Computed values

crystal	symmetry	system	measured	theory	remark	result
TlCl (thallium monochloride)	No. 63	-	TlCl (CsCl type, Pm-3m): transverse speed of sound 1.147 km/s (300 K, Hill average from single-crystal constants, ultrasonic pulse); TlCl (Pm-3m): Debye temperature 124 K	DFT (PBEsol)	-	polycrystalline transverse sound velocity 1.000 km/s; Debye temperature Θ_D from the average sound velocity 109.0 K
Mg2GeSe6S	-	sheet	-	HSE06@PBE	-	theoretical E_g^dir 2.215 eV
Hg2 Th1	No. 194	-	-	LAK	doubtful: it includes the strain energy of another functional's geometry	formation energy 0.08 eV per atom
Ca2 O6 Ti1 Zr1	No. 99	-	-	DFT (PBEsol)	-	Voigt–Reuss–Hill shear modulus 46.37 GPa; VRH Young's modulus 122.7 GPa; c11 247.6 GPa; c12 77.17 GPa; c13 90.78 GPa
Co1 Cu3	No. 65	-	-	EAM (force field)	-	cell volume per atom 12.1 A^3/atom
Al1 Eu2 Na1 P2	No. 72	-	-	PBE+U	-	unit-cell parameter a 7.741 Å; unit cell dimension b 13.05 Å; lattice parameter c 6.174 Å
orthorhombic sodium chromate(VI)	-	-	volume 13.84 Å³/atom (diffraction)	DFT (PBE)	doubtful	cell volume per atom 14.3 A^3/atom
CsCl-type caesium bromide	-	-	highest zone-centre phonon 76.39 cm⁻¹ (measured phonon dispersion)	PBE+D3(BJ)	without LO-TO splitting	top zone-centre optical mode 67 cm-1
HfZrO4	C2/m	-	-	DFT (PBEsol)	-	average nearest-neighbor distance at the 6-coordinate Zr site 2.089 Å
Zn2ScAl3O8	R-3m	-	-	mBJ	-	electron band mass 0.47 m_e
ZrGeO4 (zirconium orthogermanate)	No. 166	+1.2% shear strain between [1-100] and [0001]	-	DFT (PBEsol)	-	elastic strain energy 0.162 meV per atom; shearing stress (τ) 0.179 GPa
Nb1 O6 Rb2 Ta1	No. 225	-	-	DFT (r2SCAN)	-	electron band mass 0.42 m_e
Cd2 Rh1	No. 123	+0.8% biaxial strain in the (001) plane	-	WC	-	lowest ω_opt(Γ) (< 0 if imaginary) 78.61 cm-1
tetragonal PbTiO3	P4mm	+1.5% biaxial strain in the (001) plane	-	DFT (PBEsol)	-	elastic strain energy 3.043 meV per atom; direction-averaged in-plane stress σ_ip (positive for tension) 2.735 GPa
Hg1 Se1 Te2 Zn2	No. 44	-	-	Stillinger-Weber (force field)	-	cell volume per atom 28.1 A^3/atom
Bi1 Li1 O6 Ti1 Zr1	No. 8	-	-	DFT (PBEsol)	doubtful: it includes the strain energy of another functional's geometry	formation energy -2.49 eV per atom
Hf1 N6 Nb5	No. 187	-	-	optB86b-vdW	-	density of states N(E) averaged over approximately E_F ± 0.4 eV 0.242 states/eV per atom
Ta2O5 (ditantalum pentoxide)	No. 65	-1.6% uniaxial strain along [001]	unstrained Ta2O5 (Pmmm): volume 12.73 Å³/atom (diffraction)	PET-OMat-S+D3(BJ) (machine-learned potential)	-	cell volume per atom 13.8 A^3/atom
Al1 Cu1	No. 187	+2% uniaxial strain along [1-100]	unstrained Al1 Cu1 (body-centered orthorhombic): density 5.13 g/cm³	DFT (PBE)	-	unit-cell parameter a 2.830 Å; lattice parameter c 4.064 Å; calculated density 5.428 g/cm3; mean nearest-neighbour distance 2.593 Å; shortest Al–X distance (X in the first shell) 2.593 Å; longest Al–X distance (X = first-shell neighbor) 2.830 Å
Bi1 Cu2 S3	No. 14	+1.5% uniaxial strain along [100]	-	PET-OMat-S (machine-learned potential)	-	cell volume per atom 22.2 A^3/atom
bcc indium metal	-	at 1 GPa	-	vdW-DF2	-	density of states N(E) averaged over approximately E_F ± 0.4 eV 0.566 states/eV per atom; enthalpy difference with respect to the Pm-3m structure -52.93 meV per atom
Sb2O5 (antimonic oxide)	No. 14	-0.8% biaxial strain in the (100) plane	-	DFT (r2SCAN)	-	electron band mass 0.25 m_e
YInN2	P4/nmm	+1.5% biaxial strain in the (001) plane	-	DFT (LDA)	-	theoretical band gap 0.57 eV
Be3 Cd1 S2 Te2	No. 160	on the lattice of Be3ZnS2Te2	-	DFT (r2SCAN)	-	theoretical E_g^dir 2.000 eV